Simulation summary

rev-vdW-DF2 run on LaPt (Fm-3m) finished: density of states within about 0.2 eV of the Fermi level = 0.506 states/eV per atom, mean Fermi velocity = 7.373 10⁵ m/s
BLYP run on GeMnTa (P-62m), tungsten incorporated on the tantalum sublattice, 1 in 9 (remark: doubtful: it includes the strain energy of another functional's geometry) finished: substitution energy = 0.77 eV
PBEsol+SOC run on FeLaP2Ru(100) (I-4m2), 3.9 Å film finished: net moment = 0.38 μB per atom
SOGGA run on AlGa2Y6 (P-62m), neutral yttrium vacancy (11-fold site), 27-atom cell finished: density of states within about 0.4 eV of the Fermi level = 1.216 states/eV per atom
r²SCAN+rVV10 run on Ni2Se3 (R-3c) finished: density of states within about 0.2 eV of the Fermi level = 0.553 states/eV per atom
MACE-MPA-0 (machine-learned potential) run on Mo2V2W(0001) (R-3m), 17.7 Å film finished: surface energy = 3.36 J/m²
GW (G0W0@r²SCAN) run on Ba2V2O7 (barium pyrovanadate) (C2/m) finished: calculated smallest direct gap = 6.243 eV [measured: Ba2V2O7 (P-1): band gap 3.09 eV (powder, UV-visible absorption edge)]
DFT-r2SCAN run on AgIn2MnSe4 (I-42m), neutral silver on the indium site, 32-atom cell finished: mean outward shift of the defect site's first shell of neighbours = -0.001 Å, largest shift of a host atom = 0.135 Å
DFT-r2SCAN run on AlBaGe (P6_3/mmc), lanthanum incorporated on the barium sublattice (site 1 of 2), 1 in 16 finished: density of states within about 0.4 eV of the Fermi level = 0.436 states/eV per atom
r²SCAN+SOC run on CsPSSe2(110) (Immm), 22.7 Å film (remark: doubtful: it includes the strain energy of another functional's geometry) finished: surface energy = 0.08 J/m²
DFT-r2SCAN run on CrCs2H6Mg (P-3m1) finished: energy of formation = -0.27 eV per atom
DFT-r2SCAN run on Co2Ga2V3 (R-3m), tantalum incorporated on the vanadium sublattice (next to 4 Co, 6 Ga and 4 V), 1 in 12 (remark: doubtful) finished: density of states within about 0.4 eV of the Fermi level = 0.612 states/eV per atom, spin polarisation near the Fermi level = 20.61 %, net spin moment of the cell = 10.51 μB, largest spin moment on one atom = 1.246 μB
DFT-r2SCAN run on MgSeTe3Zn3(010) (Cm), 8.5 Å film finished: ionization potential = 5.75 eV
DFT-PBEsol run on Cd3Hg2STe4(11-20) (R3m), 9.0 Å film finished: surface energy = 0.20 J/m²
DD-r²SCANH run on AgBiP2S6 (P-1), antimony incorporated on the bismuth sublattice, 1 in 4 finished: calculated widest gap near the Fermi level = 2.242 eV, calculated gap between filled and empty levels = 2.242 eV [measured: undoped AgBiP2S6 (P-1): band gap 1.7 eV (powder, 295 K, diffuse reflectance)]
DFT-r2SCAN run on AlCaNi, (010) surface slab, about 8 Å thick (on the ordered crystal's own axes) finished: density of states within about 0.2 eV of the Fermi level = 0.429 states/eV per atom
OFR2 run on Au4MgScZn2 (R-3m), neutral gold on the zinc site, 32-atom cell finished: density of states within about 0.4 eV of the Fermi level = 0.336 states/eV per atom
DFT-PBEsol run on GaIrZr4 (P4/mcc), neutral iridium on the gallium site, 24-atom cell finished: density of states within about 0.4 eV of the Fermi level = 1.199 states/eV per atom
HSEsol run on In4Mg7Sn (P-3m1), neutral magnesium vacancy (site 4 of 4), 48-atom cell finished: density of states within about 0.4 eV of the Fermi level = 0.321 states/eV per atom
HSE06+D3(BJ) run on Br6CuRu (C2/m), nanosheet, 2 layers (remark: doubtful: this k-mesh is coarse for a metal) finished: ionization potential = 6.95 eV
DFT-PBEsol run on Ge8SiSn7 (Cm), neutral germanium vacancy (site 5 of 8), 48-atom cell, from the pure elements (remark: doubtful: a label or description may not fit the structure that was computed) finished: defect formation energy = 0.10 eV
DFT-r2SCAN run on N5Ti2VZr2 (R3m), carbon incorporated on the nitrogen sublattice (next to 3 V and 3 Zr), 1 in 20 (remark: doubtful: the cells may be in different spin or electronic states, so their differences needn't come from the stated change) finished: spin polarisation near the Fermi level = 0.78 %, net spin moment of the cell = 0.425 μB, largest spin moment on one atom = 1.646 μB
DFT-r2SCAN run on BiMgMn2Pd4 (C2/m) finished: density of states within about 0.4 eV of the Fermi level = 0.364 states/eV per atom, spin polarisation near the Fermi level = -6.76 %, largest spin moment on one atom = 4.311 μB
DFT-PBEsol run on AlCuMg14 (P-6m2), neutral aluminum on the magnesium site (next to 1 Al, 1 Cu and 10 Mg), 48-atom cell, from the pure elements finished: defect formation energy = 0.10 eV
HSE03 run on Al2Se3 (Imm2) finished: calculated band gap = 2.29 eV [measured: Al2Se3 (wurtzite, P63mc): band gap 3.1 eV (298 K)]
DFT-r2SCAN run on In2MgSr3 (P4/mmm) finished: energy of formation = -0.38 eV per atom
rev-vdW-DF2 run on NiPtRhW (I-4m2) finished: calculated band gap = 0.00 eV
PET-OMAD-S (machine-learned potential) run on Ge4MoW (P4/mmm) finished: energy of formation = -0.14 eV per atom
PBEsol+D3(BJ) run on AgCs2I6La, (10-10) surface slab, about 7 Å thick, with Cl for the outermost I finished: ionization potential = 5.07 eV
r²SCAN+D3(BJ) run on Au2La8Pt(110) (C2/m), 5.0 Å film finished: density of states within about 0.2 eV of the Fermi level = 1.271 states/eV per atom
DFT-r2SCAN run on B2BaIr2 (I4/mmm) finished: density of states within about 0.2 eV of the Fermi level = 0.233 states/eV per atom
DFT-r2SCAN run on Pd3V (Pm-3m), yttrium incorporated on the palladium sublattice, 1 in 24 finished: largest spin moment on one atom = 2.006 μB